Simulation summary

[r²SCAN] SrRuO₃ [Imma], (001) plane strained biaxially by +1.5%: net magnetic moment = 0.40 μB/atom; vs experimental value: unstrained SrRuO3 (orthorhombic perovskite, Pnma): saturation moment per atom = 0.32 μB (single crystal, magnetization)
[GGA-PBE] Y5Fe8Ni2 [I-4]: net magnetic moment = 1.00 μB/atom
[LDA] Eu₂HgBi [Fm3̄m]: net magnetic moment = 3.69 μB/atom
[LAK] Fe₄N [Pm3̄m], FM ordering: net magnetic moment = 2.24 μB/atom; vs experimental value: Fe4N (Pm-3m): saturation moment per atom = 1.8 μB (approximate, magnetometer)
[AM05] CaCoNiSb₂ [I4̄m2]: net magnetic moment = 0.12 μB/atom
[PBE+U] Rb₃Co₂Nb₃O₁₂ [P6̄2m]: net magnetic moment = 0.00 μB/atom
[GGA-PBE] La₃GdPt₄Bi₄ [P4̄3m], +0.75% axial strain in the [001] direction: net magnetic moment = 0.58 μB/atom
[LDA] GdYSi₄ [I4̄m2]: net magnetic moment = 1.13 μB/atom
[r²SCAN] V₃MoO₆ [R3], (0001) plane strained biaxially by +2.4% (remark: doubtful: the cells may be in different spin or electronic states, so their differences needn't come from the stated change): net magnetic moment = 0.60 μB/atom
[GGA-PBEsol] Fe₂AsCl, 2D sheet, uniaxial Δa/a_0 = +0.8%, with a the shortest lattice vector: net magnetic moment = 1.19 μB/atom
[GGA-PBE] Ni [Fm3̄m], antiferromagnetic order between adjacent (111) planes: net magnetic moment = 0.00 μB/atom; vs experimental value: Ni (Fm-3m): saturation moment per atom = 0.6 μB (bulk value)
[HSEsol] Sr₂MnO₃Cl [P4/nmm], FM ordering: net magnetic moment = 0.57 μB/atom
[GGA-PBEsol] MnFeCo₃Pt₃ [P4mm]: net magnetic moment = 1.51 μB/atom
[GGA-PBEsol] B2 CoFe [Pm-3m], +2% uniaxial strain along [111]: net magnetic moment = 2.24 μB/atom; vs experimental value: unstrained CoFe (Pm-3m): saturation moment per atom = 2.5 μB (0 K)
[HSE06] CrPSe₄, 2D sheet, in-plane strain: +3%, biaxial: net magnetic moment = 0.50 μB/atom
[PBE+U] Mn3CoP4O16 [Pm]: net magnetic moment = 0.00 μB/atom
[r²SCAN] Fe6CuSn4 [R-3m]: net magnetic moment = 1.30 μB/atom
[r²SCAN+rVV10] monoclinic MnSb₂S₄, (001) plane strained biaxially by -0.75%: net magnetic moment = 0.71 μB/atom
[LDA] RuCoNi2Al4 [R-3m], -1.6% biaxial strain in the (0001) plane: net magnetic moment = 0.00 μB/atom
[PBE+U] NaEu2AlP2 [Ibam]: net magnetic moment = 0.00 μB/atom
[HSE06] HfVS₃Se, 2D sheet: net magnetic moment = 0.19 μB/atom
[GGA-PBE] Pb2TiTaO6 [P4/mmm]: net magnetic moment = 0.06 μB/atom
[GGA-PBEsol] CoNi₅O₆ [P3̄m1], (0001) plane strained biaxially by -1.2%: net magnetic moment = 0.08 μB/atom
[GGA-PBEsol] MnCoPt4Al2 [R-3m], at 10 GPa: net magnetic moment = 0.70 μB/atom